Computed values

tetragonal LaPbAlTiO6 (P42/mmc, no. 131), -3% (001) biaxial strain
functional: GGA-PBEsol
directional harmonic mean hole mass ⟨1/mh*⟩⁻¹: 0.678 m₀
strain energy: 25.70 meV per atom
⟨σ∥⟩ (tension positive): -12.50 GPa

HfZrO4 (Pc)
functional: GGA-PBE
calculated Eg (direct): 4.224 eV

tetragonal PtCoNi6 (P4/mmm, no. 123)
functional: PW91
total magnetic moment per atom: 0.72 μB/atom

tetragonal ordered Sr0.5Ba0.5HfO3 (P4/mmm, no. 123), +0.8% (110) biaxial strain
functional: PBE0@PBE
calculated energy band gap: 6.01 eV

orthorhombic BaMgHfTiO6 (Pmmm, no. 47)
functional: SevenNet-l3i5 (machine-learned potential)
remark: without LO-TO splitting
highest optical phonon frequency at Γ: 796 1/cm

hexagonal Re (P63/mmc, no. 194), under uniaxial strain of +2% in the [0001] direction
functional: GGA-PBE
calculated energy band gap: 0.00 eV
lab value: unstrained Re (phase not stated): band gap 0 eV (a metal, no gap)

SnSiMoO6 (R3)
functional: rev-vdW-DF2
average volume per atom: 11.4 Å³ per atom

hexagonal SiO2 (P6422, no. 181), under uniaxial strain of +1.5% in the [1-100] direction
functional: r²SCAN
lattice parameter a: 5.117 Å
length of lattice vector c: 5.501 Å
ρ_calc: 2.420 g/cm3
average nearest-neighbour interatomic distance: 1.610 Å
shortest O–neighbor distance in the first coordination shell: 1.608 Å
largest O–ligand distance in the first coordination shell: 1.612 Å
lab value: unstrained SiO2 (high-temperature quartz, P6222): a = 5, c = 5.46 Å (high-temperature phase, above 573 C); unstrained SiO2 (β-quartz, P6222): density 2.533 g/cm³

hexagonal HgAl5 (P-6m2, no. 187), at the lattice parameters of HgGa5
functional: GGA-PBEsol
average DOS within approximately ±0.2 eV of the Fermi level: 0.432 states/eV per atom

orthorhombic Nb3Al5 (Pmmm, no. 47)
functional: PET-OMAD-S (machine-learned potential)
Voigt–Reuss–Hill shear modulus: 80.03 GPa
Young's modulus E in the Hill approximation: 198.9 GPa
Voigt-Reuss-Hill Poisson ratio ν_VRH: 0.243
aggregate compressional wave velocity VP: 6.637 km/s
polycrystalline transverse sound velocity: 3.869 km/s
Debye temperature from elastic wave velocities: 506.4 K

trigonal Pb3Si (P3m1, no. 156)
functional: PET-OMat-S (machine-learned potential)
remark: doubtful: it relaxed to a cell whose proportions differ from the given one's by over 8%
Voigt–Reuss–Hill shear modulus: 4.19 GPa
Young's modulus E in the Hill approximation: 11.97 GPa
single-crystal elastic constant C11: 31.97 GPa
single-crystal elastic constant C12: 22.75 GPa
single-crystal elastic constant C13: 30.71 GPa
single-crystal elastic constant C33: 45.51 GPa

trigonal AgCuAl (P3m1, no. 156), under uniaxial strain of +2.4% in the [0001] direction, other dimensions fixed
functional: EAM (force field)
strain energy: 5.092 meV per atom
uniaxial stress (+ tensile, − compressive): 4.281 GPa

tetragonal ZrGeTe (P4/nmm, no. 129), under uniaxial strain of +2.4% in the [001] direction, other dimensions fixed
functional: PET-OMat-S+D3(BJ) (machine-learned potential)
remark: without LO-TO splitting
highest optical phonon frequency at Γ: 230 1/cm

wurtzite ZnTe (P63mc, no. 186), +2.4% (0001) biaxial strain
functional: PET-OMat-S (machine-learned potential)
strain energy: 9.621 meV per atom
⟨σ∥⟩ (tension positive): 2.120 GPa

monoclinic Ti2GeO6 (C2, no. 5)
functional: GGA-PBE
remark: doubtful
me*: 1.70 m₀

zincblende CdTe (F-43m, no. 216)
functional: PBE+D3(BJ)
average volume per atom: 34.9 Å³ per atom
lab value: volume 34.01 Å³/atom (diffraction)